Computed values

Compound, Symmetry, experimental value, Functional, Volume per atom [Å³/atom]
AgAlS2, R3m, AgAlS2 (P3m1): volume = 18.14 Å³/atom (diffraction), PET-MAD-S 1.6 (machine-learned potential), 18.4
NiPrSi, I4_1md, -, SevenNet-0 (machine-learned potential), 19.8